Computed values

At the HSE12+SOC level, ordered Zr<sub>0.5</sub>Ti<sub>1.5</sub>N (Imma, No. 74) shows a density of states within about 0.4 eV of the Fermi level of 0.314 states/eV per atom.
According to rVV10, PtGaF<sub>6</sub> (C2/m, No. 12) has a bulk modulus of 46 GPa.
At the HSE level, ordered K<sub>1.5</sub>Na<sub>0.5</sub>Te<sub>2</sub>O<sub>5</sub> (Pm, No. 6) shows a calculated smallest direct gap of 3.400 eV.
According to HISS, In2Al3Sb5 (Imm2) has a calculated smallest direct gap of 1.753 eV.
According to GGA-PBEsol, LiCdTeI (R3m) has a hole mass (harmonic mean over directions) of 0.271 m_e, a shear modulus (Hill average) of 8.53 GPa, a Young's modulus (Hill average) of 22.93 GPa, an elastic constant C11 of 44.82 GPa and an elastic constant C12 of 22.56 GPa.
According to HSE06+D3(BJ), AsS<sub>2</sub> (C2/m, No. 12) has a calculated band gap of 1.61 eV.
According to SevenNet-0 (machine-learned potential), V<sub>2</sub>CSn (R-3m, No. 166) has a lowest optical phonon at the zone centre (negative if imaginary) of 92.10 cm⁻¹.
According to r²SCAN, In<sub>3</sub>SbSe<sub>2</sub> (I4/mmm, No. 139) (+1.6% axial strain in the [110] direction) has a lowest optical phonon at the zone centre (negative if imaginary) of -25.82 cm⁻¹.
According to mTASK, YHOSe (P2<sub>1</sub>/m, No. 11) has a calculated band gap of 3.91 eV.
At the r2SCAN+D4 level, ordered Cd<sub>0.5</sub>Mg<sub>0.5</sub>S<sub>0.75</sub>Se<sub>0.25</sub> (Pmm2, No. 25) (remark: without LO-TO splitting) shows a highest zone-center phonon frequency of 376 cm⁻¹.
According to rVV10, ZrAs<sub>2</sub>O<sub>6</sub>F<sub>2</sub> (P-3m1, No. 164) has a volume of 15.0 Å³ per atom.
At the CAM-B3LYP level, bromellite (BeO) shows a calculated band gap of 13.10 eV. In experiments on it, the band gap is 10.6 eV.
According to PBEsol+SOC, TiVBr<sub>6</sub> (P-31m, No. 162) (constrained to the HfVBr<sub>6</sub> lattice) has a net magnetic moment of 0.00 μB per atom.
According to HSE03+SOC, CaZrIr (P4/nmm) has a density of states within about 0.2 eV of the Fermi level of 0.945 states/eV per atom.
At the HSE06+D3(BJ) level, Ag2Ga2STe3 (P3m1) (on the lattice of In2Ga2STe3) shows a calculated band gap of 0.00 eV.
At the LDA level, TiZrB4 (P6/mmm) shows a volume of 9.0 Å³ per atom.
According to HISS, Ge<sub>2</sub>SnS<sub>2</sub>Se<sub>4</sub> (P3m1, No. 156) has a calculated band gap of 0.70 eV.
According to rVV10, Bi2Te2S (C2/m) has a calculated band gap of 0.15 eV. When Bi2Te2S (R-3m) is measured, the band gap is 0.22 eV (polycrystal, from the Seebeck coefficient against temperature).
According to LDA, Mg<sub>2</sub>Mn<sub>3</sub>O<sub>8</sub> (P6<sub>3</sub>mc, No. 186) has a largest spin moment on one atom of 2.673 μB.
According to GW (G0W0@r2SCAN), CdPb<sub>3</sub>Ga<sub>4</sub>O<sub>10</sub> (P1, No. 1) has a calculated band gap of 3.73 eV.
At the MACE-MPA-0+D3(BJ) (machine-learned potential) level, Rb<sub>2</sub>CuAuO<sub>4</sub> (Amm2, No. 38) shows a lowest optical phonon at the zone centre (negative if imaginary) of 58.47 cm⁻¹.
According to PBEsol+D3, Sr<sub>4</sub>PBiO (I4mm, No. 107) has a formation energy of -1.73 eV per atom.
According to GGA-PBEsol, Sn2Si3 (C2/m) (remark: without LO-TO splitting) has a highest zone-center phonon frequency of 479 cm⁻¹.
At the WC level, AgLiAl<sub>2</sub>Se<sub>4</sub> (I-4, No. 82) shows a formation energy of -0.83 eV per atom.